According to HSE06+D3(BJ), ZrSn2S3Se3 (P3m1) (-1% biaxial strain in the (0001) plane) has a theoretical bandgap of 0.88 eV.
At the DFT (r2SCAN) level, Ba₂CN₂Cl₂ (C2/m) shows an average ε∞ of 2.989 and a n_avg (long-wavelength limit, mean over directions) of 1.729.
At the DFT (r2SCAN) level, Mg₆ZrO₈ (Fm3̄m) shows an electron effective mass of 0.38 m_0.
At the r2SCAN+D3(BJ) level, H2SO4 (C2/c) (at 3 GPa) (remark: doubtful) shows a lattice parameter a of 8.037 Å, a c of 8.266 Å and a dilatation ΔV/V of -11.61 %. Experiment gives H2SO4 (C2/c) a = 8.181, b = 4.696, c = 8.563 Å (113 K, diffraction, on the paper's own axes).
According to DFT (PBEsol), HgGa4As4Se (R3m) has a Voigt–Reuss–Hill shear modulus of 35.02 GPa, a VRH-averaged elastic modulus E of 89.02 GPa, a stiffness matrix element C11 of 114.7 GPa, a stiffness matrix element C12 of 38.32 GPa, a stiffness matrix element C13 of 35.49 GPa and a stiffness matrix element C33 of 136.0 GPa.
According to hybrid DFT (HSE06), LuNi₄Ge (F4̄3m) has a minimum optical phonon frequency ω_min at the Γ point (imaginary modes negative) of 47.55 cm^-1.
At the DFT (r2SCAN) level, Hf3AgAu2Zn6 (Immm) shows a K0 of 129 GPa.
According to DFT (PBEsol), Y₃LuO₈ (Cm) has an εs of 11.6.